| Crystal | Space group | Theory | Result | measured |
|---|---|---|---|---|
| hexagonal Co3GaGe2 | P6/mmm | r2SCAN | site magnetic moment (max.) 0.92 Bohr magnetons; Js 0.00 T; modulus of the electron spin polarization P(EF) 0.0 %; energy by which FM order is favored over the best competing order -18 meV per magnetic atom | - |
| RbLiSc2S4 | R-3m | r²SCAN+rVV10 | D_calc 3.11 g/cm³; decomposition energy ΔEd (compound minus competing phases) 7 meV atom⁻¹; E_coh per atom 4.92 eV per atom | - |
| orthorhombic Sr2Mn3PN3 | Imm2 | r2SCAN | total magnetic moment per atom 0.00 μB/atom | - |
| Sr6NiZn3 | Immm | r2SCAN | D_calc 3.85 g/cm³; E_coh per atom 2.05 eV per atom; density of states at the Fermi energy 0.84 per eV per atom | - |
| α-Ti3SiC2 | - | PBE | bulk modulus B0 184 GPa | bulk modulus 185.6 GPa |
| CoThI6 | R-3 | r²SCAN+U+rVV10 | site magnetic moment (max.) 2.65 Bohr magnetons; Js 0.00 T; energy by which FM order is favored over the best competing order -1 meV per magnetic atom | - |
| B3P3N8 | Pm | r2SCAN | bulk modulus B0 255 GPa | - |
| monoclinic BaSrBi2O6 | Cm | HSE06 | calculated energy gap 1.12 eV | - |
| tetragonal KMgCl3 | P4/mbm | r2SCAN | volume per atom 24.1 Å^3/atom | - |
| trigonal Li2CaPo2 | P-3m1 | PBE | total magnetic moment per atom 0.00 μB/atom | - |
| triclinic K2Mg(CO3)(HCO3)2·H2O | P1 | PBE0 | total magnetic moment per atom 0.00 μB/atom | - |
| monoclinic Tl4Au3Te4 | P2/m | r²SCAN+rVV10 | D_calc 9.50 g/cm³; E_coh per atom 2.99 eV per atom; density of states at the Fermi energy 0.304 per eV per atom | - |
| monoclinic SrCa2SnS4 | P2/m | r²SCAN+rVV10 | total magnetic moment per atom 0.00 μB/atom | - |
| hexagonal Lu3Pd3Ge2Si | P-62m | PBE | volume per atom 18.4 Å^3/atom | - |
| tetragonal TiCuAs | P4/nmm | r2SCAN | D_calc 7.16 g/cm³; E_coh per atom 4.40 eV per atom; density of states at the Fermi energy 0.405 per eV per atom | - |
| orthorhombic Tl2Cu5O8 | Immm | r2SCAN | formation energy per atom -0.64 eV per atom | - |